MACE-MPA-0 (machine-learned potential) gives Ca2Pd3AgIn4 (space group P-4m2) a bulk modulus of 55 GPa. DFT (r2SCAN) gives VCoGe (space group P63mc) a bulk modulus of 171 GPa. MACE-MPA-0 (machine-learned potential) gives LuScO3 (space group R3c) a bulk modulus of 162 GPa. DFT (r2SCAN) predicts that FePd3Ni4 (space group I4/mmm) has a bulk modulus of 196 GPa. PET-MAD-S 1.6 (machine-learned potential) gives Nb2TaAu2 (space group I4/mmm) a bulk modulus of 159 GPa. DFT (r2SCAN) predicts that Cs2NaP (space group P63/mmc) has a bulk modulus of 10 GPa. PET-OMAD-S (machine-learned potential) gives Pb4Sn3S6Se (space group Cm) a bulk modulus of 51 GPa. Stillinger-Weber (force field) gives CdHg3S3Te (space group R3m) a bulk modulus of 59 GPa. DFT (r2SCAN) predicts that HfZrGe2O8 (space group C2/m) has a bulk modulus of 235 GPa. DFT (PBEsol) gives RbK3I4 (space group Cmmm) (in the RbTl3I4 lattice) a bulk modulus of 15 GPa. PET-OMat-S (machine-learned potential) predicts that SrAg2Sn3 (space group P6/mmm) (in the SrAg2Al3 lattice) has a bulk modulus of 148 GPa. PET-OMat-S (machine-learned potential) predicts that CoInNi4 (space group Pm) has a bulk modulus of 159 GPa. DFT (r2SCAN) predicts that Ti3Sn (space group Pm-3m) has a bulk modulus of 121 GPa. DFT (PBEsol) gives rhombohedral Gd6UO12 a bulk modulus of 142 GPa. DFT (LDA) predicts that TaW2 (space group Fd-3m) has a bulk modulus of 288 GPa. PET-OMat-S (machine-learned potential) gives ZnTlGaSe2Te2 (space group C2) (in the ZnInGaSe2Te2 lattice) a bulk modulus of 29 GPa. PET-OMAD-S (machine-learned potential) predicts that YZn2Al (space group Cmcm) has a bulk modulus of 77 GPa. MACE-MPA-0 (machine-learned potential) predicts that CdAl2C (space group P63/mmc) has a bulk modulus of 88 GPa. PET-OMat-S (machine-learned potential) gives Co2NiCu2 (space group C2/m) a bulk modulus of 170 GPa. DFT (PBEsol) predicts that Cs2CaCu2S4 (space group C2/m) has a bulk modulus of 31 GPa. EAM (force field) predicts that CoMo11 (space group Immm) has a bulk modulus of 235 GPa. SevenNet-l3i5 (machine-learned potential) predicts that Nb6NiPt (space group Pm-3) has a bulk modulus of 197 GPa. PET-MAD-S 1.6 (machine-learned potential) predicts that Sr6SnSiNF (space group F-43m) has a bulk modulus of 41 GPa. rev-vdW-DF2 predicts that CSe2 (space group Pa-3) has a bulk modulus of 7 GPa. SevenNet-0 (machine-learned potential) predicts that BaNi4O7 (space group P63/m) has a bulk modulus of 74 GPa. SevenNet-0 (machine-learned potential) gives Co2SiGe (space group P21) (in the Ru2SiGe lattice) a bulk modulus of 80 GPa. MACE-MPA-0 (machine-learned potential) gives YTeS (space group Cm) a bulk modulus of 48 GPa. DFT (r2SCAN) gives Ni3Cu3Ga2 (space group Pmmm) a bulk modulus of 179 GPa. hybrid DFT (HSE06) predicts that rock-salt ZrN (space group Fm-3m) has a bulk modulus of 275 GPa. As measured, it has a bulk modulus of 216 GPa (single crystal, from measured single-crystal elastic constants). PET-OMat-S (machine-learned potential) predicts that RuCo2NiSi2 (space group P3m1) has a bulk modulus of 225 GPa. DFT (r2SCAN) predicts that Ga6P2AsSb3 (space group P3m1) (in the Al6P2AsSb3 lattice) has a bulk modulus of 60 GPa. MACE-MPA-0 (machine-learned potential) gives chalcopyrite BeCN2 a bulk modulus of 285 GPa.